LDA predicts that A15 Nb3Sb (-3.6% biaxial strain in (001), no Poisson relaxation) (remark: without LO-TO splitting) has an ω_max(Γ) of 291 cm-1. When unstrained Nb3Sb (Pm-3n) is measured, the highest zone-centre phonon is 257 cm⁻¹ (single crystal, 283 K, Raman scattering). r²SCAN predicts that Bi2AuAgBa2 (P-6m2, hexagonal) (uniaxially strained by -3% along [0001]) (remark: without LO-TO splitting) has an ω_max(Γ) of 123 cm-1. GFN1-xTB (tight binding) predicts that Ga2PAs (R3m) (on the lattice of In2PAs) (remark: without LO-TO splitting) has an ω_max(Γ) of 235 cm-1. MACE-MPA-0 (machine-learned potential) gives Zr2PbSrO6 (Pmm2, orthorhombic) (remark: without LO-TO splitting) an ω_max(Γ) of 719 cm-1. PBE predicts that Ag2La (P6/mmm, hexagonal) (remark: without LO-TO splitting) has an ω_max(Γ) of 153 cm-1. PET-MAD-S 1.6 (machine-learned potential) predicts that Ti2SiGe (Pmmm) (remark: without LO-TO splitting) has an ω_max(Γ) of 376 cm-1. PET-OMat-S (machine-learned potential) predicts that NbGe2Sb (R3m) (remark: doubtful: it relaxed to a cell whose proportions differ from the given one's by over 8%; without LO-TO splitting) has an ω_max(Γ) of 225 cm-1. r²SCAN gives chalcopyrite SnBeAs2 (I-42d, tetragonal) (uniaxially strained by +1% along [110]) (remark: without LO-TO splitting) an ω_max(Γ) of 511 cm-1. PBE+D3(BJ) gives cesium hexaiodostannate(IV) double perovskite (uniaxially strained by -1% along [001]) (remark: without LO-TO splitting) an ω_max(Γ) of 151 cm-1. PET-OMat-S (machine-learned potential) predicts that TiNbAl6 (Cmmm) (-1.5% uniaxial strain along [100], other dimensions held) (remark: without LO-TO splitting) has an ω_max(Γ) of 397 cm-1. PET-MAD-S 1.6 (machine-learned potential) predicts that Ga4P3As (Pmm2) (remark: without LO-TO splitting) has an ω_max(Γ) of 365 cm-1. PET-MAD-S 1.6 (machine-learned potential) predicts that ordered W0.75Mo0.25O3 (Pmm2, orthorhombic) (under biaxial strain of +0.8% in the (001) plane) (remark: without LO-TO splitting) has an ω_max(Γ) of 991 cm-1. PET-MAD-S 1.6 (machine-learned potential) gives rocksalt lithium chloride (uniaxially strained by +1% along [111]) (remark: without LO-TO splitting) an ω_max(Γ) of 187 cm-1. Experimentally, LiCl (Fm-3m) has a highest zone-centre phonon of 201 cm⁻¹ (film, far-infrared transmission). CHGNet 0.3.0 (machine-learned potential) predicts that δ-WN (P-6m2) (remark: without LO-TO splitting) has an ω_max(Γ) of 293 cm-1. PET-OMat-S (machine-learned potential) gives ordered SnS0.5Se0.5 (R-3m, rhombohedral) (at a pressure of 0.5 GPa) (remark: without LO-TO splitting) an ω_max(Γ) of 171 cm-1. MACE-MPA-0 (machine-learned potential) predicts that scandium orthotantalate (P-4m2, tetragonal) (remark: without LO-TO splitting) has an ω_max(Γ) of 647 cm-1. MACE-MPA-0 (machine-learned potential) predicts that Co2ZrH4 (I41/a, tetragonal) (remark: without LO-TO splitting) has an ω_max(Γ) of 1429 cm-1. PBE gives ordered HgS0.5Se0.5 (P-4m2, tetragonal) (under biaxial strain of +1% in the (001) plane) (remark: without LO-TO splitting) an ω_max(Γ) of 206 cm-1. PBEsol predicts that ordered In0.5Sc0.5N (P-4m2, tetragonal) (under biaxial strain of +1% in the (001) plane) (remark: without LO-TO splitting) has an ω_max(Γ) of 577 cm-1. vdW-DF-cx predicts that niobium(III) nitride (Fm-3m, cubic) (remark: without LO-TO splitting) has an ω_max(Γ) of 399 cm-1. MACE-MPA-0 (machine-learned potential) gives ordered Ge0.25Si0.75 (P3m1, trigonal) (+1.6% strain along [0001], no Poisson relaxation) (remark: without LO-TO splitting) an ω_max(Γ) of 394 cm-1. When Ge0.25Si0.75 (diamond-type random alloy, Fd-3m) is measured, the highest zone-centre phonon is 502 cm⁻¹ (film, 300 K, Raman scattering). rigid-ion Morse (force field) gives ZrFe2BaO6 (P4/mmm, tetragonal) (remark: without LO-TO splitting) an ω_max(Γ) of 881 cm-1. MACE-MPA-0 (machine-learned potential) gives ordered IrSi0.25Ge0.75 (I4mm, tetragonal) (remark: without LO-TO splitting) an ω_max(Γ) of 293 cm-1. SevenNet-l3i5 (machine-learned potential) predicts that zirconium(III) nitride (P63/mmc, hexagonal) (uniaxially strained by -3% along [1-100]) (remark: without LO-TO splitting) has an ω_max(Γ) of 745 cm-1.